First-principles data

TaSc₃O₇ (C222₁, No. 20), +2% isotropic strain within the (001) plane
functional: GGA-PBE
computed E_gap: 3.40 eV

Ga₄CaO₇ (C2/c, No. 15), under uniaxial strain of -1% in the [001] direction
functional: GGA-PBE
computed E_gap: 2.48 eV

GeSb2STe3, sheet, +3% uniaxial strain in its plane, at right angles to a shortest lattice vector, other dimensions held
functional: HSE03
computed E_gap: 0.44 eV

AlIn₂AsSb₂ (P3m1, No. 156), P = 6 GPa
functional: PBE0
computed E_gap: 1.03 eV

rubidium hydroxide (P2₁/m, No. 11), +0.75% isotropic strain within the (010) plane
functional: LDA
computed E_gap: 3.27 eV

1T-SnSe2 (P-3m1), +2% biaxial strain in the (0001) plane, other dimensions held
functional: GW (G0W0@LDA)
computed E_gap: 0.61 eV
measured: unstrained SnSe2 (CdI2 type (C6), P-3m1): band gap 1.0 eV (indirect)

ordered PbTe₀.₅S₀.₅ (R-3m, No. 166)
functional: PBE0
computed E_gap: 1.62 eV

thallium bismuth sulfide (R-3m, No. 166), P = 1 GPa
functional: GGA-PBE
computed E_gap: 0.36 eV
measured: TlBiS2 (R-3m) at ambient pressure: band gap 0.4 eV

In2Ga2P3As (Pmm2), -2% uniaxial strain along [100]
functional: HSE06@PBE
computed E_gap: 1.27 eV

CoFeBa₂O₆ (Fm-3m, No. 225)
functional: LDA
computed E_gap: 0.00 eV

orthorhombic lanthanum scandate
functional: HSE03
computed E_gap: 5.61 eV
measured: band gap 6.0 eV (onset of optical conductivity)

CsBr₂F (P4/mmm, No. 123)
functional: HSE
computed E_gap: 3.12 eV

ordered Ge₀.₇₅Si₀.₂₅O₂ (R-3, No. 148), under uniaxial strain of -1.6% in the [1-100] direction
functional: GGA-PBEsol
computed E_gap: 1.61 eV

MoTiN₂ (P4/mmm, No. 123)
functional: WC
computed E_gap: 0.00 eV

Li2NbBiO6 (R3), -2% biaxial strain in the (0001) plane
functional: PBE0@PBE
computed E_gap: 3.69 eV

GeSSe, sheet, under an in-plane biaxial strain of +3%
functional: HSE
computed E_gap: 1.00 eV

cadmium tin arsenide (R-3m, No. 166)
functional: PBE+D2
computed E_gap: 0.00 eV
measured: CdSnAs2 (chalcopyrite, I-42d): band gap 0.26 eV (298 K)

B4N3As (P-6m2)
functional: PBE+D3(BJ)
computed E_gap: 0.39 eV

SnZrSr₂O₆ (I4/m, No. 87), at the lattice parameters of Ba₂ZrSnO₆
functional: PBE0@PBE
computed E_gap: 6.19 eV

FeP2 (Pnnm), on the lattice of FeAs2
functional: GGA-PBE
computed E_gap: 0.31 eV
measured: unstrained FeP2 (Pnnm): band gap 0.37 eV

potassium chloride, P = 4 GPa
functional: HSE06@PBE
computed E_gap: 7.03 eV
measured: KCl (Fm-3m) at ambient pressure: band gap 8.7 eV

monoclinic NaOH (P21/m), +2.25% biaxial strain in the (010) plane, other dimensions held
functional: GW (G0W0@PBE)
computed E_gap: 5.71 eV

LaBaLiTeO₆ (F-43m, No. 216), P = 16 GPa
functional: GGA-PBEsol
computed E_gap: 3.92 eV

In₂AlSc₃N₆ (P31m, No. 157), at the lattice parameters of Ga₃AlIn₂N₆
functional: r²SCAN
computed E_gap: 2.77 eV

rhombohedral BaTiO3 (R3m), at 6 GPa
functional: LDA
computed E_gap: 1.94 eV
measured: BaTiO3 (P4mm) at ambient pressure: band gap 3.55 eV (polycrystal, optical band gap)

NbTaSe₅ (Cm, No. 8), under uniaxial strain of -3% in the [001] direction
functional: AM05
computed E_gap: 0.43 eV

Zr₂AlLiO₆ (Pmm2, No. 25)
functional: PBE0@PBE
computed E_gap: 4.63 eV

AgLaOTe (P3m1, No. 156)
functional: RPBE
computed E_gap: 0.00 eV

Sc₄GeAlC₂ (P-6m2, No. 187)
functional: LDA
computed E_gap: 0.00 eV

ordered Hf₀.₅Zr₀.₅O₂ (I4₁/a, No. 88)
functional: HSE06@PBE
computed E_gap: 6.26 eV

GeZrO₄ (P-4m2, No. 115), at the lattice parameters of HfZrO₄
functional: GGA-PBE
computed E_gap: 0.33 eV

scandium aluminate (R-3c, No. 167)
functional: HSEsol
computed E_gap: 5.73 eV